| formula | symmetry | case | method | remark | cell volume per atom [Å³/atom] | experimental value |
|---|---|---|---|---|---|---|
| rock-salt BaSe | Fm-3m | - | PBE | - | 36.9 | volume 35.94 Å³/atom (diffraction) |
| wurtzite AlN | - | uniaxial [1-100] strain of +2.4% | MACE-MPA-0+D3(BJ) (machine-learned potential) | - | 10.5 | unstrained AlN (P63mc): volume 10.43 Å³/atom (diffraction) |
| NaCl-type SeSr | - | uniaxial [110] strain of -2.4% | r²SCAN+D3(BJ) | - | 30.0 | unstrained SeSr (Fm-3m): volume 30.23 Å³/atom (diffraction) |
| zincblende CdSe | F-43m | - | PBE | - | 30.0 | CdSe (P63mc): volume 28.05 Å³/atom (diffraction) |
| L10 AuCu | - | at 6 GPa | EAM (force field) | doubtful: it relaxed to a cell whose proportions differ from the given one's by over 8% | 13.7 | AuCu (P4/mmm) at ambient pressure: volume 14.39 Å³/atom (diffraction) |
| InGa3P4 | P-4m2 | - | LDA | - | 20.9 | - |
| half-Heusler HfPdSn | - | - | LDA | - | 20.1 | volume 20.83 Å³/atom (diffraction) |
| LiNa<sub>2</sub>S<sub>6</sub>Y<sub>3</sub> | C2/m | - | LDA | - | 20.5 | - |
| rocksalt NSc | - | - | PBEsol | - | 11.1 | volume 10.94 Å³/atom (diffraction) |
| zincblende AlP | - | - | PBEsol | - | 20.5 | - |
| PdBi | P63/mmc | - | PBEsol | - | 22.1 | volume 22.04 Å³/atom (diffraction) |
| TiP-type AsZr | - | - | r²SCAN | - | 20.5 | volume 20.16 Å³/atom (diffraction) |